DFT results

[GW (G0W0@PBE)] half-Heusler TiCoSb, under 4 GPa: calculated smallest direct gap = 2.062 eV
[r2SCAN] trigonal Al₃NP₂ [P3m1], +3% (0001) biaxial strain, out-of-plane dimension fixed: calculated smallest direct gap = 0.621 eV
[LDA] monoclinic YBr₃ [C2/m]: calculated smallest direct gap = 3.375 eV
[PBE] willemite-II Si₃N₄: calculated smallest direct gap = 4.185 eV; vs lab value: Si3N4 (cubic spinel, Fd-3m): band gap = 4.8 eV (powder, soft X-ray absorption and emission spectroscopy)
[RPBE] trigonal GaInBN₃ [P3m1]: calculated smallest direct gap = 0.834 eV
[HSE06@PBE] trigonal Sr₂GeTe₃ [P3̄m1]: calculated smallest direct gap = 1.459 eV
[PBEsol] tetragonal K₂HF [P4/mmm], +3% (110) biaxial strain, out-of-plane dimension fixed: calculated smallest direct gap = 3.944 eV
[LDA] Se [P3121]: calculated smallest direct gap = 0.236 eV; vs lab value: smallest direct gap = 1.95 eV (at an unstated temperature)